DFT results

ordered In0.6Al0.4Sb [#119] | DFT (PBEsol) | heat of formation: -0.08 eV/atom
In3Al2As4Sb [Imm2] | HLE16 | m_e*: 0.05 m_0
(001)-oriented CeRuSn surface [#12], 14.4-Å-thick slab | r2SCAN+rVV10 | work function Φ: 4.20 eV
NiCo2Ge2 [#51], point defect As_Ge (9-fold site), 1 out of 12 | SCAN+rVV10 (remark: doubtful: it includes the strain energy of another functional's geometry) | ΔE_sub: 0.22 eV
(100)-oriented BaRu2O6 surface [#55], 9.0-Å-thick slab | DFT (PBEsol) | E_surf: 0.86 J/m2
Hf2Zr2TaS10 [#164], neutral point defect V_S (site 2 of 5), supercell size: 45 atoms, reference: pure elements | r2SCAN+D3(BJ) | ΔE_f: 2.80 eV
ordered Sc0.375In0.375Ga0.25N [#6], point defect Sn_In (site 3 of 3), 1 out of 6 | PET-OMAD-S (machine-learned potential) | ΔE_sub: -0.04 eV
(010)-oriented ordered Mg0.25Zn0.75Se0.25Te0.75 surface [#8], 10.7-Å-thick slab | HISS | calculated band gap: 3.06 eV
PbSnO3 [#161] | hybrid DFT (HSE06) | G_Hill: 70.34 GPa | Young's modulus (Voigt–Reuss–Hill average): 178.8 GPa | stiffness matrix element C11: 249.6 GPa | stiffness matrix element C12: 110.2 GPa | stiffness matrix element C13: 66.95 GPa | stiffness matrix element C33: 200.3 GPa
Ta2W2Mo [R-3m] | EAM (force field) (remark: without LO-TO splitting) | highest optical phonon frequency at Γ: 214 cm^-1
Al2ZrO5 [#63] | hybrid DFT (HSE06) | m_e*: 1.28 m_0
(100)-oriented PtNi4Cu4 surface [#139], 11.4-Å-thick slab | DFT (r2SCAN) (remark: doubtful: a missing or small moment may come from starting with too little spin, or none) | E_surf: 2.31 J/m2
PtCuAl6 [Pmmm], neutral Cu vacancy, 32-atom cell | DFT (r2SCAN) | average outward displacement of the defect's nearest neighbors: -0.014 Å | largest host-atom relaxation distance: 0.090 Å
ordered Cu2Si0.5Ge0.5 [#74] | SCAN+rVV10 | average DOS within approximately ±0.4 eV of the Fermi level: 0.316 states/eV per atom
SiSbTe3 [#148], 2D form, N = 4 layers | DFT (LDA) | calculated lowest direct bandgap: 0.612 eV [measured: bulk SiSbTe3 (R-3): band gap 0.6 eV (powder, optical absorption edge)]
(101)-oriented Ga6Sn surface [#125], 9.4-Å-thick slab | DFT (r2SCAN) | work function Φ: 4.29 eV
Y4CNS2 [P2/m] | DFT (r2SCAN) | cell parameter a: 6.349 Å | length of lattice vector b: 3.672 Å | c-axis lattice parameter: 6.635 Å | mass density: 5.050 g/cc | mean nearest-neighbour (NN) spacing: 2.568 Å | mean bond length at the Y site for 6-fold coordination: 2.645 Å
Ca2PtPd3Si4 [#115], neutral point defect Pt_Si (site 1 of 3), 40-atom host supercell | DFT (PBEsol) | average DOS within approximately ±0.4 eV of the Fermi level: 0.475 states/eV per atom
gamma-MoC [#187], point defect In_Mo, 1 out of 18 | HSEsol | average DOS within approximately ±0.4 eV of the Fermi level: 0.192 states/eV per atom
SrZn3 [Pmmn], Mg substituting for Zn (site 1 of 2), 16.7% Mg | hybrid DFT (HSE06) | average DOS within approximately ±0.4 eV of the Fermi level: 0.438 states/eV per atom
HfTiMoSi6 [#3], neutral point defect Hf_Mo, 36-atom host supercell | HSE12s | average DOS within approximately ±0.4 eV of the Fermi level: 0.231 states/eV per atom
2H-BaNiO3 [P63/mmc], Rh substituting for Ni, 1 in 6 | hybrid DFT (HSE06) | calculated energy gap between occupied and unoccupied states: 1.925 eV | total magnetic moment per cell: 1 μ_B | largest single-site spin moment (m_max): 0.648 μ_B
Zr3IrNi2Zn3 [#189] | DFT (PBEsol) | average DOS within approximately ±0.4 eV of the Fermi level: 0.725 states/eV per atom
HfGe2Si3N8 [#12], neutral point defect Ge_Si (4-fold site), 56-atom host supercell | TASK | calculated widest DOS gap near the Fermi level E_F: 2.420 eV | calculated energy gap between occupied and unoccupied states: 2.420 eV